Calculated properties

Calculations on Ruddlesden-Popper Sr2ZrO4 (space group I4/mmm) (+2.4% biaxial strain in the (001) plane) with RPBE yield a calculated band-gap energy of 3.0 eV. Calculations on CuNiRu (space group P3m1, no. 156) with DFT (PBEsol) yield a DOS within ~0.2 eV of EF of 1.141 states/eV per atom, a direction-averaged Drude plasma frequency of 6.080 eV, a Drude plasma frequency for light polarized in the basal plane of 6.468 eV, a c-axis unscreened plasma energy of 5.220 eV, a ⟨ρλ⟩ (orientational average) of 6.210 10⁻¹⁶ Ω m² and an ab-plane ρ × λ of 5.376 10⁻¹⁶ Ω m². With MACE-MPA-0 (machine-learned potential), we obtain for layered perovskite RuSr2O4 a volume of 14 Å^3/atom. As measured, it has a volume of 13.64 Å³/atom (diffraction). With PBE0, we obtain for MoWSe4 (space group P-6m2, no. 187) a calculated band-gap energy of 2.1 eV. As measured, Mo0.5W0.5Se2 (monolayer, P63/mmc) has an optical gap of 1.57 eV (monolayer, 300 K, photoluminescence). With rSCAN, we obtain for CsRbF2 (space group P4/mmm) a calculated band-gap energy of 6.9 eV. With DFT (PBE), we obtain for gamma AlTi a DOS within ~0.2 eV of EF of 0.917 states/eV per atom, a mean carrier speed at the Fermi energy of 3.639 10⁵ m/s, a direction-averaged Drude plasma frequency of 4.790 eV, a Drude plasma frequency for light polarized in the basal plane of 4.956 eV, a c-axis unscreened plasma energy of 4.441 eV and a ⟨ρλ⟩ (orientational average) of 8.979 10⁻¹⁶ Ω m². Calculations on tetragonal K2SnCl6 (space group P4/mnc) (+1.5% uniaxial strain along [001]) with r2SCAN meta-GGA (remark: doubtful) yield a hole effective mass mh* harmonically averaged over directions of 2.160 m0. With SevenNet-0 (machine-learned potential), we obtain for Zn4Mg4S5Se3 (space group R3m, no. 160) (-1% (0001) biaxial strain) an energy relative to the unstrained structure of 1.563 meV/atom and an average in-plane stress (tensile positive) of -1.100 GPa.